{"formula": "rock-salt BaTe", "sg": "Fm-3m", "xc": "AFQMC on the volume (against r2SCAN)", "auxiliary-field quantum Monte Carlo correction to the volume [%]": -2.1}
{"formula": "MgGaSe2Br", "sg": "P-3m1", "xc": "DFT-r2SCAN", "optical dielectric constant calculated with r2SCAN": 5.08}
{"formula": "WSI", "sg": "F-43m", "xc": "r2SCAN+rVV10", "E_form [eV/atom]": -0.52}
{"formula": "alpha-ZrNCl", "sg": "Pmmn", "xc": "DFT-HSE06", "calculated Eg [eV]": 2.91, "expt.": "ZrNCl (R-3m): band gap = 2.5 eV"}